Heusler InMnCu2
functional: r2SCAN
site moments (Mn): 3.98 μB
site moments (In): -0.04 μB

SrRuO3 (Pnma)
functional: r2SCAN
site moments (Ru): 1.13 μB
experiment: ordered moment = 1.4 μB (for Ru, at a low temperature, by neutron diffraction, on a powder)

Sr2MgRuO6 (C2/m)
functional: r2SCAN
site moments (Ru): 1.07 μB

ZnBaF5 (Immm)
functional: r2SCAN
site moments (Zn): 0.30 μB

U2IrC2 (I4/mmm)
functional: r2SCAN
site moments (U): 1.15 μB
site moments (Ir): -0.22 μB
site moments (C): -0.13 μB

Co5NiS8 (F-43m)
functional: r2SCAN
site moments (Ni): -0.69 μB

Ag2P3O9 (P6_3/mcm)
functional: r2SCAN
site moments (Ag): 0.29 μB

VMg30CaO32 (P4/mmm)
functional: r2SCAN+U
site moments (V): 2.22 μB

Cu2EuNaF8 (I422)
functional: r2SCAN
site moments (Eu): 5.95 μB
site moments (Cu): 0.75 μB
site moments (F): 0.05 μB

Sn2MnF6 (C2/c)
functional: r2SCAN+U+rVV10
site moments (Mn): 4.17 μB

Ba2LuIrO6 (Fm-3m)
functional: r2SCAN
site moments (Ir): 0.84 μB
site moments (O): 0.12 μB

manganochromite (Cr2MnO4)
functional: r2SCAN+U
site moments (Mn): -4.02 μB
site moments (Cr): 2.44 μB

CrAgSe2 (R3m)
functional: r2SCAN
site moments (Cr): 2.97 μB
experiment: ordered moment = 2.7 μB (for Cr, neutron diffraction)

V3CuO8 (P-1)
functional: r2SCAN
site moments (Cu): 0.61 μB

MnCa3N4 (Pnma)
functional: r2SCAN
site moments (Mn): 0.83 μB

MoWO4 (Cmmm)
functional: r2SCAN+U
site moments (W): 0.55 μB
site moments (Mo): 1.74 μB

Mn2FeB2 (P4/mbm)
functional: r2SCAN
site moments (Mn): 2.37 μB
site moments (Fe): 2.15 μB
site moments (B): -0.16 μB

ZnCu2O4 (Fd-3m)
functional: r2SCAN
site moments (Cu): 1.03 μB
site moments (Zn): 0.06 μB
site moments (O): 0.45 μB

Ga2Rh3Mn (P-3m1)
functional: r2SCAN
site moments (Mn): 3.92 μB